DFT results

Within PBEsol, MgY2SiO6 (R-3) is found to have a bulk modulus of 174 GPa.
Within PBEsol, AlW4 intermetallic (I4/m) is found to have a bulk modulus of 268 GPa.
Within PET-OMAD-S (machine-learned potential), Ti3TaSn2 intermetallic (P-3m1) is found to have a bulk modulus of 132 GPa.
Zn4MnSe4Te (I-4) was studied in r²SCAN, where its bulk modulus equals 59 GPa.
La4NbAs2Te (P2/m) was studied in HSE06 (remark: doubtful: the run may have ended in a false, metastable or unconverged electronic or spin state), where its bulk modulus equals 57 GPa.
Within PET-MAD-S 1.6 (machine-learned potential), Pt2PN3 (P21) is found to have a bulk modulus of 228 GPa.
Within SevenNet-0 (machine-learned potential), MoCo2Pt intermetallic (P4/mmm) is found to have a bulk modulus of 235 GPa.
Co2WGe3 (P-4m2) (on the lattice of Co2WSi3) was studied in MACE-MPA-0 (machine-learned potential), where its bulk modulus equals 272 GPa.
In the lab, LaS (Fm-3m) shows a bulk modulus of 83 GPa (fcc). rock-salt LaS (Fm-3m) was studied in MACE-MPA-0 (machine-learned potential), where its bulk modulus equals 81 GPa.
Within PBEsol, half-Heusler LuNiSb is found to have a bulk modulus of 109 GPa.
RhSbS (Pmn21) was studied in r²SCAN, where its bulk modulus equals 127 GPa.
Within r²SCAN, AgAl2AsSe2 (I-4m2) is found to have a bulk modulus of 64 GPa.
Within EAM (force field), FeCoPtAu5 intermetallic (Pmm2) is found to have a bulk modulus of 184 GPa.
Within PBEsol, the gadolinium carbide GdC2 (C2/m) is found to have a bulk modulus of 110 GPa.
When FeCoNi (alloy, Fm-3m) is measured, the bulk modulus is 177 GPa (from single-crystal sound velocities). Within EAM (force field), FeCoNi (Pnma) is found to have a bulk modulus of 153 GPa.
AgCu2AsSe4 (I-42m) was studied in PBEsol, where its bulk modulus equals 67 GPa.
Within PBEsol+D3, the strontium copper sulfide SrCu2S2 (I4/mmm) is found to have a bulk modulus of 86 GPa.
Measurements on unstrained CsH (NaCl structure, Fm-3m) find a bulk modulus of 8 GPa. the cesium hydride CsH (Fm-3m) (keeping the RbH lattice) was studied in PBEsol, where its bulk modulus equals 17 GPa.
Within PET-OMAD-S (machine-learned potential), the rubidium potassium silver antimonide Rb3K2AgSb2 (R-3m) is found to have a bulk modulus of 15 GPa.
WRhNi2 intermetallic (P4/mmm) was studied in HSE06, where its bulk modulus equals 281 GPa.
Within EAM (force field), Ag2Cu5 (C2/c) is found to have a bulk modulus of 112 GPa.
Within r²SCAN, Hg3BeSTe3 (R3m) is found to have a bulk modulus of 47 GPa.
Ag2CdGeS4 (I-42m) was studied in PBEsol, where its bulk modulus equals 67 GPa.
Mg2Pt2Ga3 intermetallic (C2/m) was studied in PET-OMat-S (machine-learned potential), where its bulk modulus equals 89 GPa.
Within GFN1-xTB (tight binding), Al4P3Bi (I-42m) is found to have a bulk modulus of 57 GPa.
Within HSE06, Nb3Mo3PbGe (R3) is found to have a bulk modulus of 215 GPa.
CrRuFeAl (F-43m) was studied in PBEsol, where its bulk modulus equals 241 GPa.
the magnesium titanium nitride MgTi3N (Pm-3m) was studied in LDA, where its bulk modulus equals 159 GPa.
Experiment gives Ag (Fm-3m) a bulk modulus of 101.2 GPa (single crystal, from literature single-crystal elastic constants). Within PET-OMat-S (machine-learned potential), Ag (Fm-3m) is found to have a bulk modulus of 87 GPa.
the calcium tin selenide Ca2SnSe4 (Cmmm) was studied in SevenNet-l3i5 (machine-learned potential), where its bulk modulus equals 34 GPa.
the copper silver antimonide Cu2AgSb (P4/mmm) was studied in HSE06, where its bulk modulus equals 98 GPa.
Within PET-OMat-S (machine-learned potential), CoPtPdNi5 intermetallic (P4/mmm) is found to have a bulk modulus of 199 GPa.